Simulation summary

A (1 0 1) slab of khatyrkite (Al2Cu) (film thickness 7.5 Å) was studied in PBE+D4, where its work function equals 4.62 eV.

Within DFT-LDA, a neutral Ni vacancy in KNi2In9 [P6/mmm] (24-atom cell) is found to have an average DOS within approximately ±0.4 eV of the Fermi level of 0.358 states/eV per atom.

Within HSE06@PBE, a (11-20)-oriented ordered In0.5Ga0.5N surface [No. 156] (film thickness 8.4 Å) is found to have an E_vac − E_VBM of 6.14 eV.

W substituting for V in AuAlV2O7 [C2] (1 in 6) was studied in DFT (PBE), where its cell spin magnetic moment equals 0.999 Bohr magnetons and its maximum spin magnetic moment on a single atom equals 0.371 Bohr magnetons.

Within PET-OMat-S+D3(BJ) (machine-learned potential), germanium(IV) selenide [No. 72] (remark: doubtful: it relaxed to a cell whose proportions differ from the given one's by over 8%) is found to have an average volume per atom of 28.9 Å³/atom.

Within DFT (PBE), Si2Ge5C [No. 111] is found to have a D_calc of 4.525 g/cm3, an average nearest-neighbor distance of 2.238 Å, an a-axis lattice constant of 5.417 Å, a lattice parameter c of 5.394 Å, a mean interatomic distance between silicon and its 4 nearest neighbouring atoms of 2.411 Å and a mean interatomic distance between carbon and its 4 nearest neighbouring atoms of 2.128 Å.

A neutral Ti vacancy in HfTiNb2N4 [Pmm2] (32-atom cell, from the pure elements) was studied in DFT (PBEsol), where its formation energy E_f equals 4.17 eV.

Within r2SCAN meta-GGA, a (0 1 0) slab of hafnium cobalt nickel silicide (Hf2CoNi3Si4) [No. 8] (film thickness 5.6 Å) (remark: doubtful: the cell's symmetry or starting geometry may have kept it from a lower structure) is found to have a total DOS at the Fermi energy of 0.737 states/eV per atom.

Hf_{V} in vanadium germanide (VGe3) [No. 223] (12.5% Hf-doped) was studied in DFT (PBEsol), where its a-axis lattice constant equals 5.047 Å, its mean distance between the dopant and its 12 nearest neighbours equals 2.916 Å and its ΔV_atom/V_atom equals 1.957 %.

Within DFT (PBEsol), a neutral Pt vacancy in vacancy-ordered double perovskite Rb2PtCl6 [Fm-3m] (36-atom cell) is found to have a calculated largest eigenvalue gap in the neighborhood of the Fermi level of 0.686 eV and a calculated ε(lowest unoccupied) − ε(highest occupied) of 0.686 eV.

Within DFT (PBE), neutral Ga_{P} (next to 1 Al and 3 Ga) in indium gallium aluminum phosphide (InGaAlP3) [No. 156] (24-site supercell, all Δμ = 0 relative to the elemental phases) (remark: doubtful) is found to have a formation energy E_f of 2.30 eV.

Within PET-OMat-S (machine-learned potential), Bi_{Mg} in MgCu3S2Se2 [No. 156] (1 in every 4 substituted) is found to have a substitutional energy of 2.25 eV.

Neutral V_{Te} in ordered GaTe0.25Se0.75 [No. 156] (32-site supercell, all Δμ = 0 relative to the elemental phases) was studied in r2SCAN+D3(BJ) (remark: doubtful: it includes the strain energy of another functional's geometry), where its formation energy E_f equals 2.36 eV.

A 2D sheet of alpha-germanium(II) selenide [No. 62] (thickness 1 layer) was studied in HSE06@PBE, where its E_vac − E_VBM equals 4.99 eV. Measurements on GeSe (orthorhombic (GeS-type, Pnma)) find an ionisation energy of 5.47 eV (photoemission).

a (10-10)-oriented hexagonal InGaO3 surface [No. 194] (film thickness 5.8 Å) was studied in DFT (PBEsol), where its E_vac − E_VBM equals 6.39 eV.

LaCe2Ir9 [R3m] was studied in DFT-LDA (remark: doubtful: the average over energy may be far from the value at the Fermi level itself, and can even change the other way), where its average DOS within approximately ±0.4 eV of the Fermi level equals 1.294 states/eV per atom.